First-principles data

* SrNiF6 (space group R-3m): DFT (PBEsol) E_f -2.45 eV/atom
* BaPdNiGa (space group R3m): hybrid DFT (HSE06) lowest zone-centre optic mode frequency (negative when imaginary) 46.80 1/cm
* CsNa2BiF6 (space group R3): DFT (PBEsol) E_f -2.63 eV/atom
* CdHgSe2 (space group Cm): MS2 (remark: doubtful: the gap is so narrow that the bands may be crossed or inverted) calculated bandgap energy 0.06 eV
* CoFe7 (space group Fm-3m): PBEsol+SOC (remark: doubtful) D(E) averaged from about 0.2 eV below to about 0.2 eV above E_F 1.465 states/eV per atom, largest on-site spin moment 1.593 Bohr magnetons, maximum on-site orbital magnetic moment (absolute value) 0.045 Bohr magnetons
* Ta2W4Mo (space group R-3m), +1.6% [0001] uniaxial strain, lateral dimensions fixed: PET-MAD-S 1.6 (machine-learned potential) strain energy E_s 4.241 meV/atom, tension-positive uniaxial stress 5.050 GPa
* ilmenite-type MnNiO3, ε_biax = -3% in the (0001) plane: PET-OMat-S (machine-learned potential) strain energy E_s 20.06 meV/atom, average in-plane stress (tensile positive) -11.16 GPa
* AlCu (space group P21/m): hybrid DFT (HSE06) volume per atom 13.7 Å3/atom [experiment: AlCu (C2/m): volume 14.03 Å³/atom (diffraction)]
* Ce2N2Se (space group P-3m1), -1% biaxial strain in the (0001) plane: hybrid DFT (HSE06) (remark: without LO-TO splitting) highest Γ-point phonon frequency 490 1/cm
* SnSi6C (space group P3m1): PET-OMat-S (machine-learned potential) E_f 0.40 eV/atom
* TaGa2Al (space group I-4m2): hybrid DFT (HSE06) bulk modulus K 145 GPa
* LuAl2Si2 (space group P-3m1), ε_biax = +0.8% in the (0001) plane: PBEsol+D3 calculated bandgap energy 0.00 eV
* MgCd2Sc6Zn3 (space group Cmmm): hybrid DFT (HSE06) D(E) averaged from about 0.4 eV below to about 0.4 eV above E_F 0.583 states/eV per atom, energy relative to the composition-weighted average of MgSc2Zn and CdSc2Zn in their P4/mmm forms -3.998 meV/atom
* Al3PAs2 (space group Pmm2): DFT (LDA) (remark: doubtful: it includes the strain energy of another functional's geometry) E_f -0.54 eV/atom
* half-Heusler HfRhBi: DFT (r2SCAN) average electron effective mass 0.15 m_e
* BaSrTlTaO6 (space group F-43m): hybrid DFT (HSE06) calculated bandgap energy 4.27 eV